DFT results

GaSeBr7 (space group Pc), -1% uniaxial strain along [100]
functional: GW (G0W0 from PBEsol)
computed energy gap: 3.7 eV

HfZr5O6 (space group P-62m)
functional: r2SCAN+D3(BJ)
computed energy gap: 0.0 eV

Pb5S2Se2Te (space group C2/m)
functional: OFR2
computed energy gap: 0.5 eV

CH4N2Se (space group Pmc21), on the lattice of CH4N2S
functional: PBE0
remark: doubtful: a control may not isolate what it is meant to, or may not be quite as described
computed energy gap: 4.7 eV

SrPbCl6 (space group R-3m)
functional: HSE06+D3
computed energy gap: 2.3 eV

Cl (space group C2/m)
functional: r2SCAN
computed energy gap: 1.9 eV

Hg4SSe2Te (space group R3m), +1.5% biaxial strain in the (10-10) plane, other dimensions held
functional: N12
computed energy gap: 0.0 eV

SrGe2Sb2 (space group R-3m), on the lattice of SrSn2Sb2
functional: LDA
computed energy gap: 0.0 eV

CaZrPb2O6 (space group F-43m)
functional: PBEsol
computed energy gap: 2.6 eV

Hf2Ir3Ni3 (space group Pmmm)
functional: PBEsol
computed energy gap: 0.0 eV

HfNi2Si2 (space group I4/mmm), +1.5% uniaxial strain along [100]
functional: vdW-DF2
computed energy gap: 0.0 eV

Hf5MnCo4 (space group P4/mmm)
functional: PBEsol
computed energy gap: 0.0 eV

Ruddlesden-Popper Sr2TiO4, +1.5% shear strain between [110] and [001]
functional: LDA+U
computed energy gap: 2.3 eV
expt.: Sr2TiO4 (I4/mmm): optical gap 3.46 eV (from a Tauc plot for an indirect gap, at an unstated temperature, by diffuse reflectance, on a powder)

L12 CoPt3, +2% biaxial strain in the (110) plane
functional: PBEsol
computed energy gap: 0.0 eV

Ti5Co4Al (space group P4/mmm)
functional: r2SCAN
computed energy gap: 0.0 eV

ordered GaTe0.5S0.5 (space group R3m), -3% uniaxial strain along [1-100]
functional: LDA
computed energy gap: 0.4 eV

BiAs2Te3 (space group P-3m1), +2.4% shear strain between [1-100] and [0001]
functional: sX-LDA
computed energy gap: 0.2 eV

Sn3Cd2SeTe4 (space group R3m)
functional: PBEsol
computed energy gap: 0.0 eV

SnGeSe2 (space group Pm), +1.5% uniaxial strain along [010]
functional: SCAN
computed energy gap: 0.9 eV

CuBSSe (space group Cc), at 8 GPa
functional: M05-2X
computed energy gap: 4.6 eV

ordered Ta0.5Nb0.5Sn2 (space group I422), +3% biaxial strain in the (110) plane
functional: HSE06
computed energy gap: 0.0 eV

TlAlPAs (space group Cm)
functional: M06
computed energy gap: 1.5 eV

AsAl3N3Sb (space group Cm)
functional: r2SCAN-L
computed energy gap: 0.0 eV

C20H17ClN2O4 (space group P1)
functional: HSE06+D3
computed energy gap: 4.2 eV